DFT results

With PBE, we obtain for TiW2HfO8 in Cmmm (+0.5% uniaxial strain along [001]) a volume of 11.6 Å³ per atom.

With MACE-MPA-0 (machine-learned potential), we obtain for GaInS2 in P4/mmm (remark: without LO-TO splitting) a highest zone-center phonon of 228 cm⁻¹.

Calculations on CaMn2PAs in I4mm with PW91 yield a magnetic moment of 0.61 μB per atom.

With PBE, we obtain for Ti2WHfSi4 in Pm a density of states within about 0.2 eV of the Fermi level of 0.541 states/eV per atom.

With PBEsol, we obtain for Re2CsO6 in Fd-3m a density of 7.378 g/cm³, a mean distance to the nearest neighbour of 2.067 Å, a lattice constant a of 10.27 Å and a mean distance from the Re site to its 6 nearest neighbours of 1.923 Å.

With PBEsol, we obtain for Ta3CN2 in Imm2 a longest distance from Ta to its first shell of neighbours of 2.182 Å.

Calculations on MoW3S8 in P-6m2 (-4.5% biaxial strain in the (0001) plane, other dimensions held) with GFN1-xTB (tight binding) yield a theoretical band gap of 1.20 eV. In the lab, Mo0.25W0.75S2 (alloy, P63/mmc) shows a band gap of 2.27 eV (1 layer, 300 K, scanning tunnelling spectroscopy).

With PBE, we obtain for zinc-blende gallium nitride in F-43m (+3% biaxial strain in the (110) plane, other dimensions held) a hole mass (harmonic mean over directions) of 0.310 m_e. As measured, unstrained GaN (wurtzite, P63mc) has a hole mass of 0.8 m_e.

Calculations on CsCl-type cobalt monosilicide in Pm-3m with CHGNet 0.3.0 (machine-learned potential) yield a volume of 10.4 Å³ per atom.

Calculations on a 2D sheet of SnHf2S6 (on the lattice of Hf2TiS6) with LDA yield an ionization energy of 6.31 eV.

With WC, we obtain for a 2D sheet of Nb2PdS3Se3 (+4.8% biaxial strain in its plane) a density of states within about 0.2 eV of the Fermi level of 0.155 states/eV per atom.

With HSE06, we obtain for α-germanium selenide a theoretical smallest direct gap of 1.481 eV. As measured, it has a smallest direct gap of 1.15 eV (single crystal, room-temperature absorption).

Calculations on Bi4CrMo in C2 (+2% uniaxial strain along [001]) with PET-OMat-S (machine-learned potential) yield a volume of 27.0 Å³ per atom.

With SevenNet-l3i5 (machine-learned potential), we obtain for FeNi3 in I4/mmm an energy relative to the Pm-3m structure of 2.28 meV/atom.

With HSE06@PBE, we obtain for a sheet of Ge3S4Se2 a theoretical smallest direct gap of 0.756 eV.

Calculations on Mg3PAs in Cmme with PBE yield a volume of 22.9 Å³ per atom.

Calculations on Ga4SeS3 in P3m1 (-0.75% biaxial strain in the (0001) plane) with PBE+D3(BJ) (remark: doubtful) yield an electron effective mass of 0.56 electron masses.

Calculations on a 2D sheet of AlN (aluminum nitride) with revPBE+D3(BJ) yield an electron affinity of 2.10 eV.

Calculations on Sn3Si in P-4m2 with PBEsol yield an elastic constant C44 of 33.36 GPa, a Poisson's ratio (Hill average) of 0.271, a Vickers hardness (empirical estimate) of 4.048 GPa, a longitudinal speed of sound in a polycrystal of 4.056 km/s, a transverse speed of sound in a polycrystal of 2.272 km/s and an elastic Debye temperature of 240.4 K.

With EAM (force field), we obtain for CoAgCuAl in I-4m2 (+1% biaxial strain in the (001) plane) a volume of 14.5 Å³ per atom.

With SevenNet-0 (machine-learned potential), we obtain for a 2D sheet of CaMgCl4 (remark: without LO-TO splitting) a highest zone-center phonon of 278 cm⁻¹.

Calculations on MoSeTe in R3m (-1.2% biaxial strain in the (0001) plane) with PET-OMat-S+D3(BJ) (machine-learned potential) yield a lowest optical phonon at the zone centre (negative if imaginary) of 139.6 cm⁻¹.

Calculations on WC-type molybdenum phosphide (-0.75% biaxial strain in the (0001) plane) with PBE yield a strain normal to the (0001) plane of 0.459 %.

With PBEsol, we obtain for HfZrO4 (HZO) in Cmmm (+0.8% uniaxial strain along [001]) an energy relative to the unstrained cell of 0.860 meV/atom and a uniaxial stress, positive in tension of 2.930 GPa.